{"formula": "Pd₂AuAgSn₄", "sg": "P-3m1, No. 164", "xc": "SevenNet-l3i5 (machine-learned potential)", "atomic volume [Å³ per atom]": 22.3}
{"formula": "tetragonal YNbO4", "sg": "I41/a", "measured": "YNbO4 (C2/c): volume = 12.22 Å³/atom (diffraction)", "xc": "r²SCAN", "atomic volume [Å³ per atom]": 12.4}
{"formula": "half-Heusler LiMgBi", "xc": "PET-OMAD-S (machine-learned potential)", "atomic volume [Å³ per atom]": 25.6}
{"formula": "ordered In₀.₈Ga₀.₂P₀.₄As₀.₆", "sg": "C2, No. 5", "xc": "PET-MAD-S 1.6 (machine-learned potential)", "atomic volume [Å³ per atom]": 26.1}
{"formula": "K₃NbO₂S₂", "sg": "Fmm2, No. 42", "xc": "HSE06", "atomic volume [Å³ per atom]": 27.7}
{"formula": "Co₂V₂O₇", "sg": "C2/m, No. 12", "measured": "Co2V2O7 (P21/c): volume = 11.71 Å³/atom (diffraction)", "xc": "r2SCAN+rVV10", "atomic volume [Å³ per atom]": 11.6}
{"formula": "Ti₂Cu₃Ga", "sg": "P2/m, No. 10", "xc": "HSE06", "remark": "doubtful", "atomic volume [Å³ per atom]": 14.3}
{"formula": "ordered Zr₀.₅Ti₂.₅Fe₂Cu", "sg": "I4/mmm, No. 139", "xc": "LDA", "atomic volume [Å³ per atom]": 13.0}
{"formula": "InGaAl2B2As6", "sg": "Pm", "xc": "PBEsol", "atomic volume [Å³ per atom]": 20.2}
{"formula": "TaAu₅", "sg": "P4/mmm, No. 123", "xc": "r²SCAN", "atomic volume [Å³ per atom]": 17.5}
{"formula": "CaCu₂AsSb", "sg": "P3m1, No. 156", "xc": "r²SCAN", "atomic volume [Å³ per atom]": 21.2}
{"formula": "zircon-type ScAsO₄", "sg": "I4₁/amd, No. 141", "xc": "PET-MAD-S 1.6 (machine-learned potential)", "atomic volume [Å³ per atom]": 11.6}
{"formula": "Ti4Ag3Au3", "sg": "Cmmm", "xc": "r²SCAN", "atomic volume [Å³ per atom]": 17.1}
{"formula": "FeRuPd2Ni4B4", "sg": "Amm2", "xc": "r²SCAN", "atomic volume [Å³ per atom]": 9.9}
{"formula": "RbEuS2", "sg": "R-3m", "measured": "volume = 28.12 Å³/atom (293 K, diffraction)", "xc": "PBEsol", "atomic volume [Å³ per atom]": 27.7}
{"formula": "Mg₂Cd₄TeSe₅", "sg": "P1, No. 1", "xc": "PBEsol", "atomic volume [Å³ per atom]": 28.5}
{"formula": "Cs₄BiSbO₅", "sg": "Cm, No. 8", "xc": "optB88-vdW", "atomic volume [Å³ per atom]": 27.6}
{"formula": "MnFeNi₅Ga", "sg": "Amm2, No. 38", "xc": "r²SCAN", "remark": "doubtful", "atomic volume [Å³ per atom]": 11.5}
{"formula": "La₂Y₂Ge₂O", "sg": "I4/mmm, No. 139", "xc": "PBEsol", "atomic volume [Å³ per atom]": 23.6}
{"formula": "V6Fe7", "sg": "R-3m", "xc": "SevenNet-0 (machine-learned potential)", "atomic volume [Å³ per atom]": 11.8}
{"formula": "Pd₄AuIn₃", "sg": "P4/mmm, No. 123", "xc": "r²SCAN", "atomic volume [Å³ per atom]": 17.2}
{"formula": "Zn₃PbSe₄", "sg": "Pm-3m, No. 221", "xc": "PBEsol", "atomic volume [Å³ per atom]": 21.0}
{"formula": "RuSeTe", "sg": "P2₁/c, No. 14", "xc": "HSE06", "atomic volume [Å³ per atom]": 20.3}
{"formula": "LiCu₂TaSeS₃", "sg": "Cm, No. 8", "xc": "HSE06", "atomic volume [Å³ per atom]": 24.1}
{"formula": "ScRhPtSn", "sg": "I-4m2, No. 119", "xc": "r²SCAN", "atomic volume [Å³ per atom]": 16.9}
{"formula": "LiMnF4", "sg": "P21/c", "xc": "SevenNet-l3i5 (machine-learned potential)", "atomic volume [Å³ per atom]": 11.6}
{"formula": "ordered In₀.₂₅Al₀.₇₅As₀.₅Sb₀.₅", "sg": "Cm, No. 8", "xc": "PBEsol", "atomic volume [Å³ per atom]": 27.2}
{"formula": "RhIrPt₂", "sg": "F222, No. 22", "xc": "r²SCAN", "atomic volume [Å³ per atom]": 14.6}
{"formula": "ordered Pb₅MgTe₂.₅Se₃S₀.₅", "sg": "I4mm, No. 107", "xc": "HSE06", "atomic volume [Å³ per atom]": 30.3}
{"formula": "BiSbSi2O7", "sg": "C2", "xc": "SevenNet-0+D3(BJ) (machine-learned potential)", "atomic volume [Å³ per atom]": 13.5}
{"formula": "ZrTaNbN", "sg": "P4/nmm, No. 129", "xc": "PBEsol", "atomic volume [Å³ per atom]": 15.0}
{"formula": "Cs₂SnBrI₃", "sg": "Immm, No. 71", "xc": "r2SCAN+D3(BJ)", "atomic volume [Å³ per atom]": 48.9}